{"compound": "rhombohedral Y2AsTe", "space_group": "R-3m, No. 166", "method": "r2SCAN", "cell volume per atom [Å³ per atom]": 27.0}
{"compound": "Heusler TbCu2In", "method": "r2SCAN+rVV10", "cell volume per atom [Å³ per atom]": 17.6, "lab value": "volume 18.10 Å³/atom (diffraction)"}
{"compound": "orthorhombic V10Ge3Si3", "space_group": "Fmm2, No. 42", "method": "PBEsol", "cell volume per atom [Å³ per atom]": 13.1}
{"compound": "tetragonal AgCd2AlS4", "space_group": "I-4, No. 82", "method": "r2SCAN", "cell volume per atom [Å³ per atom]": 23.2}
{"compound": "monoclinic Li2SnSe3", "space_group": "Cc, No. 9", "method": "r2SCAN", "cell volume per atom [Å³ per atom]": 25.8, "lab value": "volume 25.08 Å³/atom (173 K, diffraction)"}
{"compound": "tetragonal YNi2Ge2", "space_group": "I4/mmm, No. 139", "method": "r2SCAN+rVV10", "cell volume per atom [Å³ per atom]": 15.7}
{"compound": "Cs2BeO2", "space_group": "P21/c", "method": "r2SCAN+rVV10", "cell volume per atom [Å³ per atom]": 21.2}
{"compound": "monoclinic Li5TaO5", "space_group": "C2/m, No. 12", "method": "r2SCAN", "cell volume per atom [Å³ per atom]": 9.7}